First-principles data

PBEsol predicts that Ge4S2SeTe (No. 8) has a mean atomic volume of 21.9 Å^3/atom.
rigid-ion Morse (force field) gives MgO (F-43m) a mean atomic volume of 12.1 Å^3/atom. Measurements on MgO (Fm-3m) find a volume of 9.34 Å³/atom (diffraction).
PBE gives MnCoB2 (Pmn21) (+2.4% uniaxial strain along [001]) a maximum first-shell bond length around boron of 1.818 Å and an avg. transverse strain εT of -0.692 %.
revTPSS gives ordered Sn0.75Ge0.25O2 (No. 65) (remark: doubtful: it includes the strain energy of another functional's geometry) a total energy with respect to the Immm-ordered phase of -4.365 meV per atom.
GLLB-SC predicts that Ge3HfO8 (No. 71) ([010] axis strained uniaxially by +0.75%) has an electron effective mass m* of 0.32 m_0.
PW91 predicts that ordered In0.5Ga0.5Sb (No. 156) has a mean atomic volume of 33.0 Å^3/atom.
r2SCAN predicts that Rb2PbSeSO6 (No. 166) (in the Rb2CdSeSO6 lattice) has a hole effective mass (harmonic mean over directions) of 4.099 m_0.
MACE-MPA-0 (machine-learned potential) gives CuO (No. 131) an E_form of -0.72 eV/atom. Experimentally, CuO (monoclinic, C2/c) has a formation enthalpy of -155.2 kJ/mol (298 K).
MACE-MPA-0 (machine-learned potential) gives WCrO6 (No. 123) a K0 of 136 GPa.
PET-MAD-S 1.6 (machine-learned potential) predicts that CsBiF6 (No. 148) ([1-100]–[0001] shear strain: +3.6%) has a strain-induced change in total energy of 0.125 meV per atom and a τ of 0.088 GPa.
PBEsol gives NaTiNBr (No. 160) a total magnetic moment per atom of 0.23 μB per atom.
SevenNet-l3i5 (machine-learned potential) predicts that RuVCN (No. 156) has an E_form of -0.17 eV/atom.
PBEsol predicts that calcite-type GaBO3 has an electron effective mass m* of 0.57 m_0.
PBEsol predicts that CaLa2S4 (I-42d) (+2% biaxial strain in the (001) plane, other dimensions held) has an electron effective mass m* of 0.62 m_0.
B3LYP predicts that SrCeO3 (P3m1) (+1.6% biaxial strain in the (0001) plane) has a calculated electronic band gap of 3.59 eV.
SevenNet-0 (machine-learned potential) predicts that HgZn2S2Se (No. 156) has a mean atomic volume of 23.4 Å^3/atom.
HSE06@PBE gives ordered Ga0.5In1.5O3 (No. 146) a calculated electronic band gap of 3.15 eV.
GFN1-xTB (tight binding) gives fluorite TiO2 (No. 225) a mean atomic volume of 9.1 Å^3/atom. In the lab, TiO2 (P42/mnm) shows a volume of 10.38 Å³/atom (diffraction).
MACE-MPA-0 (machine-learned potential) gives AgInTe2 (No. 122) a mean atomic volume of 35.1 Å^3/atom. Experiment gives it a volume of 33.02 Å³/atom (diffraction).
r2SCAN predicts that MgAl2CGe (No. 156) ([0001] axis strained uniaxially by -2.4%) has a mean atomic volume of 15.1 Å^3/atom.
PET-OMat-S+D3(BJ) (machine-learned potential) predicts that A-type Gd2O3 has a GH of 44.51 GPa, a polycrystalline Young's modulus (Hill) of 120.5 GPa, an elastic constant C11 of 233.5 GPa, an elastic constant C12 of 143.1 GPa, an elastic constant C13 of 92.87 GPa and an elastic constant C33 of 160.1 GPa. Experimentally, Gd2O3 (C2/m) has a shear modulus of 58.8 GPa (polycrystal, room-temperature moduli extrapolated linearly to zero porosity) and a Young's modulus of 157 GPa (powder, sonic resonance).
PBEsol gives SnGe4C (No. 4) a mean atomic volume of 19.8 Å^3/atom.
MS2 predicts that Y3GaN4 (No. 156) (external pressure of 16 GPa) has a calculated minimum direct energy gap of 1.201 eV.
PET-OMat-S (machine-learned potential) gives Cd2SSe (R3m) a mean atomic volume of 28.0 Å^3/atom.
PBE+D3(BJ) predicts that ZrSnS3Se (No. 156) (external pressure of 4.5 GPa) has a cell parameter a of 3.605 Å, a lattice parameter c of 11.10 Å, a calculated density of 5.118 g/cm^3, an average nearest-neighbor distance ⟨dNN⟩ of 2.559 Å, a smallest first-neighbour distance of selenium of 2.662 Å and a maximum first-shell bond length around selenium of 2.662 Å.
LDA predicts that LaRh2InSn (No. 107) has a N(E) within ~0.2 eV of EF of 0.575 states/eV per atom.
SevenNet-0+D3(BJ) (machine-learned potential) predicts that zincblende HgO has a mean atomic volume of 18.0 Å^3/atom. When HgO (Imm2) is measured, the volume is 16.13 Å³/atom (diffraction).
revPBE predicts that InYO3 (P3m1) has an E_form of -2.27 eV/atom.
PBE predicts that LaNi2P2 (I4/mmm) (-2% uniaxial strain along [110]) has a mean atomic volume of 15.4 Å^3/atom. When unstrained LaNi2P2 (I4/mmm) is measured, the volume is 15.47 Å³/atom (diffraction).
PBE+D3(BJ) gives ordered Cs0.5Rb0.5Cl (No. 123) ((001) in-plane biaxial strain of +1%) a calculated minimum direct energy gap of 4.811 eV.
SevenNet-l3i5+D3(BJ) (machine-learned potential) predicts that MgSnO2 (No. 129) has a mean atomic volume of 14.7 Å^3/atom.
r2SCAN+D4 gives Ag4Cd2CS2 (No. 123) (external pressure of 1.5 GPa) (remark: doubtful) a N(E) within ~0.2 eV of EF of 0.337 states/eV per atom.